Calculated properties

Q: What does r²SCAN give for Ca10N4SeS3 (P1, #1)?
A: The volume per atom is 20.9 Å3/atom.

Task: estimate the PBEsol result for Al2Zr6PN (C2/m, #12).
Answer: E_f -0.92 eV atom⁻¹

Task: estimate the vdW-DF-C09 result for LaScAg2Cd2Sb4 (P3m1) (remark: doubtful: it includes the strain energy of another functional's geometry).
Answer: E_f -0.34 eV atom⁻¹

Task: estimate the HSEsol result for a nanosheet of Zr2S3Se.
Answer: E_vac − E_CBM 5.16 eV

Q: What does WC give for AlCu2Pt2 (R-3m, #166)?
A: The DOS within ~0.2 eV of E_F is 0.577 states/eV per atom.

Task: estimate the LDA result for InCdCu2Ag2Sc2 (P-4m2, #115).
Answer: volume per atom 16.7 Å3/atom

Task: estimate the MACE-MPA-0 (machine-learned potential) result for In2CoFe4 (R-3m, #166).
Answer: bulk elastic modulus 137 GPa

Task: estimate the SevenNet-0 (machine-learned potential) result for Mn2CaO5 (Pmmn, #59) (uniaxial strain ε = +3% along [001]).
Answer: elastic strain energy 2.819 meV/atom and stress along the uniaxial loading direction (positive for tension) 2.470 GPa

Q: What does PBEsol give for W2CrCN2 (I4/mmm, #139)?
A: The ρ_calc is 13.21 g/cc, the mean NN distance is 2.074 angstrom, the lattice constant a is 2.824 angstrom, the c-axis lattice parameter is 14.50 angstrom and the mean W-site bond distance (CN = 6) is 2.151 angstrom.

Q: What does LDA give for C6H7NO3 (P21/m, #11) (P = 1.5 GPa)?
A: The CBM effective mass is 2.62 m0.

Task: estimate the HSE06 result for Cu5Sn2S7 (C2, #5) (+2.4% (100) biaxial strain).
Answer: DOS within ~0.4 eV of E_F 0.304 states/eV per atom

Task: estimate the N12 result for CuLu3SiSe7 (P63, #173).
Answer: CBM effective mass 0.40 m0

Q: What does rev-vdW-DF2 give for MnTe2 (R-3m, #166) (-0.8% (0001) biaxial strain)?
A: The volume per atom is 25.1 Å3/atom.
Measurements on unstrained MnTe2 (Pa-3) find a volume of 27.89 Å³/atom (diffraction).

Task: estimate the PBEsol result for SnBiPd (R3m, #160).
Answer: volume per atom 23.6 Å3/atom

Task: estimate the EV93 result for Co4Fe3Si2 (P-3m1, #164).
Answer: DOS within ~0.2 eV of E_F 0.466 states/eV per atom, spin polarisation near the Fermi level -11.16 % and largest local spin magnetic moment μ_spin 2.787 μB

Q: What does r²SCAN give for Al3Ni3Ru2Si2 (Amm2, #38) (+3% (001) biaxial strain)?
A: The volume per atom is 12.4 Å3/atom.

Q: What does LDA give for HgLi2Br4 (I-4, #82) (remark: doubtful: it includes the strain energy of another functional's geometry)?
A: The total energy with respect to the I-42m-ordered phase is -0.184 meV/atom.

Task: estimate the HSE06 result for Y3MgLi2S6 (C2/m, #12).
Answer: lowest Γ-point phonon frequency excluding acoustic modes (imaginary reported as negative) 105.4 cm^-1

Task: estimate the MS0 result for Ta2SrO6 (P-31m, #162) ((10-10) in-plane biaxial strain of +2.4%, no out-of-plane cell relaxation).
Answer: computed E_gap 4.67 eV
In experiments on unstrained Ta2SrO6 (Pnma), the band gap is 4.4 eV (powder, diffuse-reflection absorption spectroscopy).

Task: estimate the PBEsol result for PbCo2Mg2 (P4/mbm, #127) (remark: without LO-TO splitting).
Answer: highest optical phonon frequency at Γ 268 cm^-1

Task: estimate the HSE06 result for SrLi2GeSe4 (I-42m, #121) (P = 2 GPa).
Answer: lattice constant a 6.812 angstrom, c-axis lattice parameter 7.926 angstrom, ρ_calc 4.424 g/cc, mean NN distance 2.495 angstrom, shortest center-to-vertex distance in the Sr coordination polyhedron 3.186 angstrom and maximum first-shell bond length around strontium 3.259 angstrom

Task: estimate the LDA result for MgBa2SeO6 (Fm-3m, #225) (+1.2% (001) biaxial strain).
Answer: elastic strain energy 2.221 meV/atom and mean biaxial stress (tension positive) 2.546 GPa

Q: What does PBEsol+U give for CdUBa2O6 (Fm-3m, #225)?
A: The computed E_gap is 2.92 eV.

Task: estimate the HSE06 result for SnAl4GeTe2 (I-4, #82).
Answer: computed minimum vertical band gap 1.529 eV and hole conductivity effective mass (directional harmonic mean) 0.224 m0